BiSbTe3, nanosheet
functional: GLLB-SC
computed lowest direct band-gap energy E_dir: 1.634 eV

orthorhombic CdZnO2 (cadmium zinc oxide) [Pmc21, #26], Pm atomic arrangement with 67% mixed pairs
functional: GGA-PBEsol
mean atomic volume: 13.9 Å3/atom

trigonal Ge2Ga2Te5 [P-3m1, #164]
functional: DFT-LDA
remark: without LO-TO splitting
maximum zone-center phonon frequency (no LO-TO splitting): 183 cm-1

tetragonal TiNbO4 (titanium niobium oxide) [P-4m2, #115], under 1.5 GPa
functional: PW91
near-Fermi-level density of states (DOS, window half-width ≈ 0.2 eV): 0.693 states/eV per atom
spin polarization ratio near the Fermi energy: 86.56 %
maximum spin magnetic moment on a single atom: 0.466 μ_B

GaS (gallium monosulfide), nanosheet, in-plane uniaxial ε = +0.5%, ⊥ shortest lattice translation
functional: r2SCAN meta-GGA
computed band gap E_g: 2.78 eV

MoSe2, sheet, +2.4% uniaxial strain in its plane, at right angles to a shortest lattice vector
functional: PW91
computed band gap E_g: 1.36 eV

trigonal WMo3N4 (tungsten molybdenum nitride) [P-3m1, #164]
functional: PET-MAD-S 1.6 (machine-learned potential)
elastic modulus C44: 233.7 GPa
Voigt-Reuss-Hill Poisson ratio ν_VRH: 0.262
polycrystalline longitudinal elastic wave velocity v_l: 6.959 km s⁻¹
shear sound speed (polycrystalline): 3.953 km s⁻¹
Debye temperature from elastic wave velocities: 607.5 K

tetragonal Hg (quicksilver) [I4/mmm, #139]
functional: r2SCAN meta-GGA
computed band gap E_g: 0.00 eV
expt.: Hg (solid, R-3m): band gap 0 eV (a metal, no gap)

rhombohedral RuFe3C4 (ruthenium iron carbide) [R3, #146]
functional: GGA-PBEsol
crystal density: 7.517 g/cm3
average nearest-neighbour interatomic distance: 1.884 Å
a-axis lattice constant: 5.875 Å
cell length c: 7.020 Å
mean C-site bond distance (CN = 13): 2.439 Å

TiGeSi4N8 [Pm]
functional: GGA-PBE
harmonic mean of the directional hole effective masses: 1.053 m₀

hexagonal boron nitride, (0001)-plane biaxial strain: +2.4%, cell clamped out of plane
functional: r2SCAN+rVV10
computed lowest direct band-gap energy E_dir: 3.923 eV
expt.: BN (hexagonal (h-BN), P63/mmc): smallest direct gap 6.4 eV (film, 300 K, photocurrent spectroscopy)

trigonal MgCdSSe [P3m1, #156], uniaxially strained by +1% along [1-100]
functional: GGA-PBE
a-axis lattice constant: 4.236 Å
cell length c: 13.67 Å
crystal density: 3.902 g/cm3
average nearest-neighbour interatomic distance: 2.536 Å
distance from cadmium to the closest atom in its first coordination shell: 2.571 Å
maximum distance from Cd to its first-shell neighbors: 2.674 Å

tetragonal Hf2ZrTiO8 (hafnium zirconium titanium oxide) [P-4m2, #115]
functional: DFT-LDA
remark: doubtful
maximum distance from Zr to its first-shell neighbors: 2.152 Å

tetragonal Li2InAlS4 (lithium indium aluminum sulfide) [I-4, #82]
functional: PET-MAD-S 1.6 (machine-learned potential)
minimum optical phonon frequency ω_min at the Γ point (imaginary modes negative): 113.9 cm-1

tetragonal ScAu2 intermetallic [I4/mmm, #139]
functional: DFT-LDA
near-Fermi-level density of states (DOS, window half-width ≈ 0.2 eV): 0.353 states/eV per atom
mean Fermi velocity ⟨v_F⟩: 5.807 10⁵ m/s

orthorhombic Ga3AlAs4 (gallium aluminum arsenide) [Pmm2, #25], biaxially strained by +1% in the (100) plane
functional: MS2
harmonic mean of the directional hole effective masses: 0.153 m₀

cubic AuSb2 (gold diantimonide) [Fm-3m, #225]
functional: GGA-PBEsol
minimum optical phonon frequency ω_min at the Γ point (imaginary modes negative): 86.38 cm-1

hexagonal NbMo3N4 (niobium molybdenum nitride) [P-6m2, #187], biaxially strained by +1% in the (0001) plane
functional: GGA-PBE
out-of-plane strain normal to (0001): -0.523 %

trigonal V2C (vanadium hemicarbide) [P-3m1, #164]
functional: LAK
near-Fermi-level density of states (DOS, window half-width ≈ 0.2 eV): 0.371 states/eV per atom
mean Fermi velocity ⟨v_F⟩: 2.396 10⁵ m/s

VO2 (vanadium(IV) oxide), nanosheet
functional: WC
remark: doubtful
net magnetization: 0.33 μ_B/atom

trigonal CdZn3O4 (cadmium zinc oxide) [P3m1, #156]
functional: GGA-PBE
remark: without LO-TO splitting
maximum zone-center phonon frequency (no LO-TO splitting): 535 cm-1

PtAg2Cu3 [Cm], +3% shear strain between [001] and [010]
functional: EAM (force field)
strain energy: 1.876 meV atom⁻¹
shearing stress (τ): 1.406 GPa

hexagonal PtMoTe4 (platinum molybdenum telluride) [P-6m2, #187], biaxially strained by +2% in the (0001) plane
functional: rev-vdW-DF2
out-of-plane strain normal to (0001): -1.953 %

hexagonal Zr2AlN (zirconium aluminum nitride) [P63/mmc, #194], biaxially strained by -1% in the (0001) plane
functional: GGA-PBEsol
near-Fermi-level density of states (DOS, window half-width ≈ 0.2 eV): 0.391 states/eV per atom

monoclinic Co3Pt2Si10 (cobalt platinum silicide) [C2/m, #12]
functional: r2SCAN meta-GGA
computed band gap E_g: 0.00 eV

rhombohedral GeSn2C2 [R3m, #160]
functional: PET-OMat-S (machine-learned potential)
remark: doubtful: it includes the strain energy of another functional's geometry
ΔH_f: 0.69 eV/atom

half-Heusler BiNiSc, (001)-plane biaxial strain: -2.4%, cell clamped out of plane
functional: GGA-PBE
strain energy: 17.89 meV atom⁻¹
mean in-plane stress σ_∥ (positive = tensile): -6.066 GPa

L10 MnGa [P4/mmm, #123]
functional: GGA-PBE
remark: not the ground state
net magnetization: 0.00 μ_B/atom

cubic perovskite PbMoO3 [Pm-3m]
functional: PET-OMat-S (machine-learned potential)
bulk modulus: 155 GPa

rhombohedral Li4TaCo3O8 (lithium tantalum cobalt oxide) [R-3m, #166]
functional: GGA-PBEsol
crystal density: 5.937 g/cm3
average nearest-neighbour interatomic distance: 2.026 Å
a-axis lattice constant: 5.824 Å
cell length c: 14.67 Å
mean Ta-site bond distance (CN = 6): 2.007 Å

hexagonal W3HfS8 (tungsten hafnium sulfide) [P-6m2, #187], same cell size and shape as W3VS8
functional: PBE+D3(BJ)
average nearest-neighbour interatomic distance: 2.421 Å
mean Hf-site bond distance (CN = 6): 2.472 Å

hexagonal Ni6SiGe2 [P-6, #174]
functional: PET-OMat-S (machine-learned potential)
remark: without LO-TO splitting
maximum zone-center phonon frequency (no LO-TO splitting): 378 cm-1